{"formula": "ZrNb2Bi", "sg": "P4/nmm", "xc": "r²SCAN", "volume [Å³ per atom]": 22.9}
{"formula": "half-Heusler ScAuSn", "sg": "#216", "xc": "r²SCAN", "theoretical density [g cm⁻³]": 8.87, "formation energy ΔEcp relative to the most competing phases [meV per atom]": -167, "crystal binding energy relative to isolated atoms [eV per atom]": 4.42}
{"formula": "MnFe6Al", "sg": "Cmmm", "case": "neutral Fe vacancy, Fe-rich", "xc": "r²SCAN", "E_form [eV]": 1.84}
{"formula": "monoclinic KAgGa₂O₄ (011) surface", "sg": "#7", "xc": "r²SCAN", "remark": "may be polar", "surface energy per unit area [J/m2]": 0.94}
{"formula": "trigonal Sm₆Ge₂RuS₁₄", "sg": "#143", "xc": "r²SCAN", "volume [Å³ per atom]": 21.8}
{"formula": "orthorhombic BaAg₂GeS₄", "sg": "#23", "xc": "r²SCAN+rVV10", "volume [Å³ per atom]": 23.3, "observed": "BaAg2GeS4 (I-42m): volume 23.36 Å³/atom (diffraction)"}
{"formula": "monoclinic BaTmCuS₃", "sg": "#11", "xc": "r²SCAN", "volume [Å³ per atom]": 23.7}
{"formula": "cubic LuTaOs₂", "sg": "#225", "xc": "r²SCAN+rVV10", "volume [Å³ per atom]": 16.7}
{"formula": "orthorhombic YPb₂Ge", "sg": "#63", "xc": "DFT-LDA", "theoretical density [g cm⁻³]": 9.54, "formation energy ΔEcp relative to the most competing phases [meV per atom]": 60, "total DOS at the Fermi energy [per eV per atom]": 0.48}
{"formula": "rhombohedral TlLa₇GaAl₇O₂₄", "sg": "#146", "xc": "r²SCANh", "net magnetic moment μ [Bohr magnetons per atom]": 0.00}
{"formula": "Sc2ReSi2", "sg": "P4/mbm", "xc": "r²SCAN", "mean formation energy of a set of vacancies [eV]": 2.89}
{"formula": "tetragonal SmTc₂Si₂ (116) surface", "sg": "#139", "xc": "r²SCAN", "work function φ [eV]": 4.04}